DFT results

Task: estimate the r²SCAN+U and HSE06 result for SrCoF₄ (I4₁/a).
Answer: electronic permittivity 2.20, ionic permittivity 9.08, refractive index 1.48, birefringence 0.002, reflectance below the gap 0.038 and electronic polarisability 5.87 Å³ per formula unit
In the lab, SrCoF4 (phase not stated) shows a refractive index of 1.492 (at 589 nm, middle principal value).

Task: estimate the r²SCAN and r²SCAN+rVV10 result for Pb3SI3Br (P21/m).
Answer: electronic permittivity 6.60, ionic permittivity 15.8, refractive index 2.57, birefringence 0.171, reflectance below the gap 0.193 and electronic polarisability 43.3 Å³ per formula unit

Q: What does r²SCAN+U and HSE06 give for alluaudite NaMnFe₂(PO₄)₃?
A: The electronic permittivity is 3.26, the ionic permittivity is 6.77, the refractive index is 1.81, the birefringence is 0.073, the reflectance below the gap is 0.083 and the electronic polarisability is 22.6 Å³ per formula unit.
In the lab, it shows a refractive index of 1.835 (alluaudite, at 589 nm, greatest principal value, natural sample, Fe/Mn = 2.29).

Q: What does hybrid DFT (HSE06) give for RbAuUSe₃ (Cmcm)?
A: The electronic permittivity is 6.37, the refractive index is 2.52, the birefringence is 0.596, the reflectance below the gap is 0.187 and the electronic polarisability is 25.7 Å³ per formula unit.

Q: What does hybrid DFT (HSE06) give for La5Mo2O12 (P1)?
A: The electronic permittivity is 4.44, the refractive index is 2.11, the birefringence is 0.273, the reflectance below the gap is 0.127 and the electronic polarisability is 37.6 Å³ per formula unit.

Q: What does r²SCAN and r²SCAN+rVV10 give for TeO2 (C2/c)?
A: The electronic permittivity is 4.49, the ionic permittivity is 6.71, the refractive index is 2.12, the birefringence is 0.394, the reflectance below the gap is 0.129 and the electronic polarisability is 5.90 Å³ per formula unit.
Experimentally, TeO2 (alpha, tetragonal paratellurite, P41212) has an electronic permittivity of 5.38 (single crystal, along c, 300 K, FT-IR reflectance). Experimentally, TeO2 (phase not stated) has a refractive index of 2.35 (visible). Experimentally, TeO2 (tellurite, Pbca) has a size of the birefringence of 0.35 (single crystal, at 671 nm).

Q: What does hybrid DFT (HSE06) give for SrSiF₆ (R3̄m)?
A: The electronic permittivity is 2.08, the refractive index is 1.44, the birefringence is 0.022, the reflectance below the gap is 0.033 and the electronic polarisability is 5.89 Å³ per formula unit.

Task: estimate the hybrid DFT (HSE06) result for TlIn₅S₆ (P2₁/m).
Answer: electronic permittivity 7.27, refractive index 2.70, birefringence 0.085, reflectance below the gap 0.211 and electronic polarisability 48.5 Å³ per formula unit

Q: What does DFT (r2SCAN) give for M-YTaO₄ (C2/c)?
A: The electronic permittivity is 4.29, the ionic permittivity is 14.4, the refractive index is 2.07, the birefringence is 0.119, the reflectance below the gap is 0.122 and the electronic polarisability is 9.19 Å³ per formula unit.

Task: estimate the r²SCAN and PBEsol+U result for Cu₄MnSi₂S₇ (C2).
Answer: electronic permittivity 8.14, ionic permittivity 2.01, refractive index 2.85, birefringence 0.075, reflectance below the gap 0.231 and electronic polarisability 42.2 Å³ per formula unit

Task: estimate the hybrid DFT (HSE06) result for BaCaAg₂P₂ (P3̄m1).
Answer: electronic permittivity 10.4, refractive index 3.22, birefringence 0.398, reflectance below the gap 0.277 and electronic polarisability 25.3 Å³ per formula unit

Q: What does DFT (r2SCAN) give for La₂PtO₄ (Cmce)?
A: The electronic permittivity is 6.71, the ionic permittivity is 10.9, the refractive index is 2.59, the birefringence is 0.609, the reflectance below the gap is 0.196 and the electronic polarisability is 16.7 Å³ per formula unit.

Task: estimate the hybrid DFT (HSE06) result for ZnNi4O5 (C2/m).
Answer: electronic permittivity 4.93, refractive index 2.22, birefringence 0.004, reflectance below the gap 0.144 and electronic polarisability 12.5 Å³ per formula unit

Task: estimate the hybrid DFT (HSE06) result for LiInSiO₄ (Pnma).
Answer: electronic permittivity 3.04, refractive index 1.74, birefringence 0.030, reflectance below the gap 0.073 and electronic polarisability 7.46 Å³ per formula unit

Q: What does r²SCAN and r²SCAN+rVV10 give for Cs₃Er₂I₉ (P6₃/mmc)?
A: The electronic permittivity is 3.58, the ionic permittivity is 3.97, the refractive index is 1.89, the birefringence is 0.009, the reflectance below the gap is 0.095 and the electronic polarisability is 69.4 Å³ per formula unit.

Q: What does hybrid DFT (HSE06) give for Na₂CO₃ (C2/m)?
A: The electronic permittivity is 2.23, the refractive index is 1.49, the birefringence is 0.141, the reflectance below the gap is 0.039 and the electronic polarisability is 4.69 Å³ per formula unit.
In the lab, it shows a refractive index of 1.535 (powder).

Task: estimate the hybrid DFT (HSE06) result for antifluorite K₂PtCl₆.
Answer: electronic permittivity 3.21, refractive index 1.79, birefringence 0.000, reflectance below the gap 0.081 and electronic polarisability 22.9 Å³ per formula unit
When it is measured, the refractive index is 1.827 (at 589 nm).

Q: What does r²SCAN and r²SCAN+rVV10 give for SeS₂ (C2)?
A: The electronic permittivity is 5.95, the ionic permittivity is 0.10, the refractive index is 2.44, the birefringence is 1.060, the reflectance below the gap is 0.175 and the electronic polarisability is 12.0 Å³ per formula unit.

Task: estimate the hybrid DFT (HSE06) result for Pb5Zr4TiO15 (Cm).
Answer: electronic permittivity 5.20, refractive index 2.28, birefringence 0.071, reflectance below the gap 0.152 and electronic polarisability 50.0 Å³ per formula unit

Task: estimate the hybrid DFT (HSE06) result for NiPdPt₂O₆ (Cmmm).
Answer: electronic permittivity 7.31, refractive index 2.70, birefringence 0.156, reflectance below the gap 0.212 and electronic polarisability 17.9 Å³ per formula unit

Task: estimate the r²SCAN and r²SCAN+rVV10 result for Ba₃InSe₄Br (I4/mcm).
Answer: electronic permittivity 5.31, ionic permittivity 11.6, refractive index 2.30, birefringence 0.083, reflectance below the gap 0.156 and electronic polarisability 39.6 Å³ per formula unit

Task: estimate the DFT (r2SCAN) result for Hf2N2S (Immm).
Answer: electronic permittivity 7.09, ionic permittivity 18.8, refractive index 2.66, birefringence 0.435, reflectance below the gap 0.206 and electronic polarisability 13.3 Å³ per formula unit

Task: estimate the DFT (r2SCAN) result for KAlF₄ (P2₁/m).
Answer: electronic permittivity 1.89, ionic permittivity 3.02, refractive index 1.37, birefringence 0.011, reflectance below the gap 0.025 and electronic polarisability 4.45 Å³ per formula unit

Q: What does DFT (r2SCAN) give for BaO2 (P21/c)?
A: The electronic permittivity is 3.37, the ionic permittivity is 8.08, the refractive index is 1.84, the birefringence is 0.113, the reflectance below the gap is 0.087 and the electronic polarisability is 5.58 Å³ per formula unit.
Experimentally, BaO2 (I4/mmm) has a refractive index of 1.775 (at 589 nm, middle principal value).